Cu₂Se₄SiZn in No. 31, pressure: 1 GPa
functional: DFT (r2SCAN)
unit-cell edge length a: 7.704 Å
cell parameter along the b axis: 6.737 Å
unit cell dimension c: 6.427 Å
ρ: 5.340 g/cm3
average nearest-neighbor distance ⟨dNN⟩: 2.332 Å
smallest first-neighbour distance of zinc: 2.426 Å
lab value: Cu2Se4SiZn (Pmn21): a = 7.83, b = 6.737, c = 6.449 Å (295 K, X-ray powder diffraction, on the paper's own axes); Cu2Se4SiZn (orthorhombic wurtz-stannite, Pmn21) at ambient pressure: density 5.25 g/cm³ (calculated from X-ray cell)

Pb₄Se₂SnTe₃ in No. 166, +1.5% (0001) biaxial strain
functional: hybrid DFT (HSE06)
unit-cell edge length a: 4.552 Å
unit cell dimension c: 54.12 Å
ρ: 7.635 g/cm3
average nearest-neighbor distance ⟨dNN⟩: 3.171 Å
smallest first-neighbour distance of tin: 3.079 Å
longest Sn bond length in the first coordination shell: 3.079 Å

C6H12N2PdS4 in P-1
functional: HSE06+D3
unit-cell edge length a: 6.458 Å
cell parameter along the b axis: 7.071 Å
unit cell dimension c: 7.571 Å
ρ: 2.015 g/cm3
average nearest-neighbor distance ⟨dNN⟩: 1.274 Å
smallest first-neighbour distance of palladium: 2.311 Å
lab value: a = 6.482, b = 7.034, c = 7.68 Å (295 K, X-ray diffraction, on the paper's own axes)

BeMnS₂ in No. 122, pressure: 4.5 GPa
functional: DFT (r2SCAN)
unit-cell edge length a: 5.215 Å
unit cell dimension c: 9.791 Å
ρ: 3.195 g/cm3
average nearest-neighbor distance ⟨dNN⟩: 2.154 Å
smallest first-neighbour distance of sulfur: 2.086 Å
longest S bond length in the first coordination shell: 2.355 Å

Sc4N2Te3 in Pnma, -3% uniaxial strain along [100]
functional: hybrid DFT (HSE06)
unit-cell edge length a: 6.616 Å
cell parameter along the b axis: 11.26 Å
unit cell dimension c: 10.74 Å
ρ: 4.905 g/cm3
average nearest-neighbor distance ⟨dNN⟩: 2.342 Å
smallest first-neighbour distance of scandium: 2.006 Å

N₂STi₂ in No. 164
functional: DFT (r2SCAN)
unit-cell edge length a: 3.380 Å
unit cell dimension c: 6.118 Å
ρ: 4.275 g/cm3
average nearest-neighbor distance ⟨dNN⟩: 2.129 Å

In2Al5As4Sb3 in R3m, +0.75% uniaxial strain along [0001]
functional: DFT (r2SCAN)
unit-cell edge length a: 4.239 Å
unit cell dimension c: 73.60 Å
ρ: 4.478 g/cm3
average nearest-neighbor distance ⟨dNN⟩: 2.548 Å
smallest first-neighbour distance of antimony: 2.632 Å
longest Sb bond length in the first coordination shell: 2.822 Å

GaMo₆Ni in No. 200
functional: DFT (r2SCAN)
unit-cell edge length a: 4.907 Å
ρ: 9.893 g/cm3
average nearest-neighbor distance ⟨dNN⟩: 2.526 Å

Lu6TaO12 in R-3, -2% biaxial strain in the (0001) plane
functional: DFT (r2SCAN)
unit-cell edge length a: 9.436 Å
unit cell dimension c: 9.251 Å
ρ: 9.935 g/cm3
average nearest-neighbor distance ⟨dNN⟩: 2.077 Å
smallest first-neighbour distance of lutetium: 2.129 Å
longest Lu bond length in the first coordination shell: 2.501 Å

Mo3Cr2 in P4/mmm, +2.4% uniaxial strain along [001]
functional: DFT (r2SCAN)
unit-cell edge length a: 3.017 Å
unit cell dimension c: 15.53 Å
ρ: 9.205 g/cm3
average nearest-neighbor distance ⟨dNN⟩: 2.628 Å
smallest first-neighbour distance of molybdenum: 2.616 Å
longest Mo bond length in the first coordination shell: 3.347 Å

Pb₄STe₃ in No. 123, +1% uniaxial strain parallel to [001]
functional: hybrid DFT (HSE06)
unit-cell edge length a: 4.522 Å
unit cell dimension c: 12.91 Å
ρ: 7.823 g/cm3
average nearest-neighbor distance ⟨dNN⟩: 3.135 Å
smallest first-neighbour distance of tellurium: 3.198 Å
longest Te bond length in the first coordination shell: 3.425 Å

IrCuAl2 in Cmme, at 1.5 GPa
functional: DFT (r2SCAN)
unit-cell edge length a: 5.060 Å
cell parameter along the b axis: 8.035 Å
unit cell dimension c: 5.189 Å
ρ: 9.751 g/cm3
average nearest-neighbor distance ⟨dNN⟩: 2.537 Å
smallest first-neighbour distance of iridium: 2.551 Å
lab value: IrCuAl2 (Cmme): a = 5.065 Å (X-ray powder diffraction, on the paper's own axes)